Simulation summary

crystal; symmetry; system; method; result; measured
Gd4N3H2F; R3m; -; r²SCAN; "mass density 8.50 g cm⁻³; decomposition energy ΔEd (compound minus competing phases) 61 meV atom⁻¹; E_coh 5.38 eV/atom"; -
rubidium copper bromide Rb4Cu4Br11; No. 123; -; r2SCAN+rVV10; bulk modulus B0 32 GPa; -
calcium indium phosphide CaIn2P2; No. 194; -; HSEsol; calculated E_gap 1.13 eV; -
chromium oxide CrO; No. 166; -; r²SCAN; formation enthalpy -1.92 eV/atom; -
rubidium tantalum oxide RbTaO3; No. 160; -; r²SCAN; "mass density 7.87 g cm⁻³; decomposition energy ΔEd (compound minus competing phases) 21 meV atom⁻¹; E_coh 6.28 eV/atom"; -
Li3CoO3; P1; -; HSE; calculated E_gap 4.09 eV; -
RbIO4; I41/a; -; HSE; calculated E_gap 4.34 eV; -
lithium beryllium nitride LiBeN; No. 14; -; GGA-PBE; cell volume per atom 8.6 Å3/atom; volume = 8.58 Å³/atom (diffraction)
Rb2MnCl5; Cmcm; double counting: following, kelvin: 600; PBEsol+DMFT at 600 K, paramagnetic; "paramagnetic DFT+DMFT gap 1.4 eV; max. long-lived local moment mz (DMFT, PM phase) 4.0 μ_B; largest DMFT instantaneous on-site magnetic moment (z component) 4.11 μ_B"; -
silver beryllium aluminum oxide AgBe3AlO5; No. 160; -; PET-OMAD, quasi-harmonic to first order (on a structure that the potential relaxed and DFT didn't); "average linear thermal expansion coefficient at room temperature (machine-learning potential) 7.7 ×10⁻⁶ K⁻¹; mean linear thermal expansion coefficient from 300 to 1000 K predicted by a machine-learning potential 10.6 ×10⁻⁶ K⁻¹; average Grüneisen parameter at room temperature from a machine-learning potential 1.42; linear thermal expansion coefficient along the a axis at room temperature from a machine-learning potential 9.4 ×10⁻⁶ K⁻¹; linear thermal expansion coefficient along the b axis at room temperature from a machine-learned potential 9.4 ×10⁻⁶ K⁻¹; axial thermal expansivity (1/c)(dc/dT) at room temperature from an ML potential 4.5 ×10⁻⁶ K⁻¹"; -
RbClO4; Pnma; -; HSE; net spin moment 0.00 Bohr magnetons per atom; -
gadolinium iodide GdI3; No. 148; -; r2SCAN+rVV10; calculated E_gap 2.55 eV; -
Se6Br3Cl; No. 1; -; r2SCAN+D4; "mass density 4.24 g cm⁻³; decomposition energy ΔEd (compound minus competing phases) 29 meV atom⁻¹"; -
sodium lithium nitride NaLi3N4; No. 47; -; r²SCAN; "mass density 1.92 g cm⁻³; E_coh 3.40 eV/atom; total DOS at the Fermi energy 0.20 per eV per atom"; -
barium zinc fluoride Ba2ZnF6; No. 139; -; r²SCAN; "shear modulus μ 30 GPa; tensile modulus 79 GPa"; -
NaHfON; P3m1; -; HSE; calculated E_gap 4.72 eV; -